Within Stillinger-Weber (force field), zinc blende GaN (F-43m) (under biaxial strain of -1.6% in the (001) plane) is found to have a volume of 11.3 Å³ per atom. As measured, unstrained GaN (P63mc) has a volume of 11.52 Å³/atom (diffraction).
Within DFT-r2SCAN, Bi2Zn2Ba (Fmmm) is found to have a lattice constant a of 7.151 Å, a lattice constant b of 7.196 Å, a lattice constant c of 11.02 Å, a density of 8.040 g/cm³, a mean distance to the nearest neighbour of 2.910 Å and a mean distance from Bi to its 4 nearest neighbours of 2.964 Å.